Calculated properties

CaLaV2O6 (Imm2) by DFT-r2SCAN → volume 11.3 Å^3/atom
K2PdS2 (#71) by HSEsol → volume 23.4 Å^3/atom
K2Pt2Zn (#72) by DFT-PBE → volume 29.9 Å^3/atom
CaLaCoAlO6 (#146) by r2SCAN+U → volume 10.5 Å^3/atom
VNiP (#129) by DFT-PBEsol → volume 11.4 Å^3/atom
Li5Fe3S6 (#8) by DFT-r2SCAN → volume 17.8 Å^3/atom
zircon-type ZrSiO4 by r2SCAN+D4 → volume 10.9 Å^3/atom; vs expt.: volume 10.94 Å³/atom (diffraction)
Na2AuAs (#152) by DFT-r2SCAN → volume 24.4 Å^3/atom